* tetragonal CaTiO3, +2.4% uniaxial strain along [100]: evGW@r²SCAN theoretical band gap 4.85 eV; vs observed: unstrained CaTiO3 (orthorhombic, Pnma): band gap 3.6 eV
* Mn5Co3B8 in #8: PET-OMat-S (machine-learned potential) isotropic shear modulus μ (Hill approximation) 150.0 GPa, VRH Young's modulus 373.4 GPa, νH 0.245, isotropic aggregate VP 8.043 km/s, speed of sound (shear waves, polycrystal) 4.676 km/s, elastic-constant Debye temperature TD 767.9 K
* Ca2V3O8 in #12, +1.5% biaxial strain in the (001) plane, other dimensions held: HSE net magnetization 0.23 Bohr magnetons per atom
* α-PbO, +2% uniaxial strain along [100]: MN15 theoretical direct band gap 4.757 eV; vs observed: unstrained PbO (P4/nmm): smallest direct gap 2.84 eV (300 K, optical absorption)
* Ca2Co2Cu in #71, spins parallel: N12 theoretical band gap 0.00 eV
* ordered Ge0.5Si0.5O2 in #8, Cm order with 50% unlike pairs: r²SCAN calculated density 2.453 g/cm³, average nearest-neighbor distance ⟨dNN⟩ 1.654 Å, a-axis lattice constant 9.841 Å, b 10.40 Å, lattice constant c 9.845 Å, β angle of the conventional unit cell 117.7 °
* CdGd3O in #166: r²SCAN elastic stiffness constant C33 135.5 GPa, elastic stiffness constant C44 50.03 GPa, maximum zone-centre phonon frequency ω_max of the modelled cell 365.1 cm^-1, max. atomic spin moment ms 7.112 μ_B, νH 0.251, isotropic aggregate VP 3.990 km/s
* YAgSe2 in C2/m, -3% biaxial strain in the (100) plane: GGA-PBEsol electron band mass 0.81 m₀
* Ba4NiSbO8 in #65: BLYP net magnetization 0.08 Bohr magnetons per atom
* La4Rh2Cu3Au in #8, +1% biaxial strain in the (001) plane: PET-MAD-S 1.6 (machine-learned potential) cell volume per atom 22.6 Å³ per atom
* La2Ni4GaAl3 in P-4m2: HSE density of states N(E) averaged over approximately EF ± 0.2 eV 0.577 states/eV per atom
* Ni3In2Te2 in #12: MS-B86bl density of states N(E) averaged over approximately EF ± 0.2 eV 0.460 states/eV per atom